Computed values

According to r²SCAN, of the electrons alone, at long wavelengths, CaMgP2Se6 (R3, No. 146) has an optical anisotropy Δn of 0.369 and a refr. index of 2.391.
According to HSE06, of the electrons alone, at long wavelengths, NaPb2IO6 (Fm-3m, No. 225) has an optical anisotropy Δn of 0.000 and a refr. index of 2.116.
At the r²SCAN, of the electrons alone, at long wavelengths level, Tl6TeS2 (P31m) shows an optical anisotropy Δn of 0.078 and a refr. index of 3.593.
At the r²SCAN, of the electrons alone level, BiOBr2 (C2/m, No. 12) shows an optical anisotropy Δn of 0.392 and a refr. index of 2.321.
At the HSE06, of the electrons alone, at long wavelengths level, Ca3PbF8 (Pm-3m) shows an optical anisotropy Δn of 0.000 and a refr. index of 1.533.
At the r²SCAN, of the electrons alone level, ScOI (P21/c) shows an optical anisotropy Δn of 0.225 and a refr. index of 2.141.
According to r²SCAN, of the electrons alone, at long wavelengths, TlCuZrSe3 (Cmcm, No. 63) has an optical anisotropy Δn of 0.581 and a refr. index of 3.456.
According to r²SCAN, of the electrons alone, at long wavelengths, CsNaAu2Te2 (Ibam, No. 72) has an optical anisotropy Δn of 0.941.
According to r²SCAN, of the electrons alone, at long wavelengths, BiSbSe2S (R3m, No. 160) has an optical anisotropy Δn of 0.980 and a refr. index of 4.092.
According to r²SCAN, of the electrons alone, at long wavelengths, Al(N3)Cl2 (C2/m, No. 12) has an optical anisotropy Δn of 0.212 and a refr. index of 1.680.
According to r²SCAN, of the electrons alone, at long wavelengths, BaGeP2S6 (P21, No. 4) has an optical anisotropy Δn of 0.148 and a refr. index of 2.326.
At the r²SCAN, of the electrons alone, at long wavelengths level, CsAgTe (P4/nmm, No. 129) shows an optical anisotropy Δn of 0.385 and a refr. index of 2.449.
According to HSE06, of the electrons alone, at long wavelengths, MgSbO(BO3) (Pnma, No. 62) has an optical anisotropy Δn of 0.178 and a refr. index of 1.793.
According to HSE06, of the electrons alone, at long wavelengths, Na3LiTi2O6 (C2/m, No. 12) has an optical anisotropy Δn of 0.290 and a refr. index of 1.925.
According to r²SCAN, of the electrons alone, at long wavelengths, NaClO2 (C2/c, No. 15) has an optical anisotropy Δn of 0.271 and a refr. index of 1.616.
At the HSE06, of the electrons alone, at long wavelengths level, Ba2B3S6I (R32) shows an optical anisotropy Δn of 0.324 and a refr. index of 1.905.
According to r²SCAN, of the electrons alone, at long wavelengths, AgAlI4 (I-4) has an optical anisotropy Δn of 0.028 and a refr. index of 1.991.
At the r²SCAN, of the electrons alone, at long wavelengths level, Li2HgBr4 (Pmn21, No. 31) shows an optical anisotropy Δn of 0.020 and a refr. index of 1.841.
Experiment gives Ta2O5 (phase not stated) a refractive index of 2.28 (at 400 nm). According to r²SCAN, of the electrons alone, at long wavelengths, Ta2O5 (tantalum pentoxide) (Cmmm, No. 65) has an optical anisotropy Δn of 0.357 and a refr. index of 2.209.
At the r²SCAN, of the electrons alone, at long wavelengths level, K3AsSe3 (P213, No. 198) shows an optical anisotropy Δn of 0.000 and a refr. index of 1.963.
When PbO (Pbcm) is measured, the size of the birefringence is 0.2 (massicot) and the refractive index is 2.61 (mineral optics). At the HSE06, of the electrons alone, at long wavelengths level, PbO (lead(II) oxide) (Pbcm, No. 57) shows an optical anisotropy Δn of 0.217 and a refr. index of 2.219.
At the r²SCAN, of the electrons alone level, AgC2O2 (C2/m, No. 12) shows an optical anisotropy Δn of 0.517 and a refr. index of 2.086.
At the r²SCAN, of the electrons alone, at long wavelengths level, KSbP2Se6 (P21, No. 4) shows an optical anisotropy Δn of 0.388 and a refr. index of 2.731.
According to r²SCAN, of the electrons alone, at long wavelengths, ZnAl2SiP4 (Pmc21, No. 26) has an optical anisotropy Δn of 0.035 and a refr. index of 2.894.
As measured, PbClF (matlockite, P4/nmm) has a refractive index of 2.1 (at 589 nm). At the r²SCAN, of the electrons alone level, PbClF (lead chlorofluoride) (P-62m, No. 189) shows an optical anisotropy Δn of 0.096 and a refr. index of 2.147.
At the HSE06, of the electrons alone, at long wavelengths level, CaHg2B6O12 (P-1, No. 2) shows an optical anisotropy Δn of 0.272 and a refr. index of 1.653.
At the r²SCAN, of the electrons alone, at long wavelengths level, K3Be2F7 (P21/c, No. 14) shows an optical anisotropy Δn of 0.005 and a refr. index of 1.342.
According to r²SCAN, of the electrons alone, at long wavelengths, Zn2(TeO3)Cl2 (P21/c) has an optical anisotropy Δn of 0.045 and a refr. index of 1.815.
At the r²SCAN, of the electrons alone level, cubic antiperovskite Mg3AsN shows an optical anisotropy Δn of 0.000 and a refr. index of 2.927.
According to r²SCAN, of the electrons alone, at long wavelengths, RuAsP (Pmn21, No. 31) has an optical anisotropy Δn of 0.543 and a refr. index of 4.309.
According to r²SCAN, of the electrons alone, Bi2HgO4 (C2/m, No. 12) has an optical anisotropy Δn of 0.222 and a refr. index of 2.312.
According to r²SCAN, of the electrons alone, CuGaI4 (I-4) has an optical anisotropy Δn of 0.105 and a refr. index of 2.206.